Simulation summary

crystal; symmetry; method; net moment [μB/atom]; expt.
BaCoF4; #9; r²SCAN+U; 0.00; -
AuCrS2; #166; DFT (r2SCAN); 0.00; -
SrCu2(BO3)2; I-42m; DFT (r2SCAN); 0.00; -
Cd3MnCl8; #166; r²SCAN+U+rVV10; 0.00; -
CaMo2O4; #227; r²SCAN+U; 0.00; -
Ni3O4; #227; r²SCAN+U; 0.00; -
V7S12; #12; r²SCAN+rVV10; 0.00; -
Hf2NbSe6; #12; r²SCAN+rVV10; 0.00; -
MnVSbO6; #60; r²SCAN+U; 0.56; -
9M-BaIrO3; -; DFT (r2SCAN); 0.00; net moment = 0.006 μB/atom (a weak ferromagnet's, saturated only at 20 T, at 5 K)
BiMn7O12; #204; DFT (r2SCAN); 1.40; -
SrCrF4; I4/mcm; r²SCAN+U; 0.67; -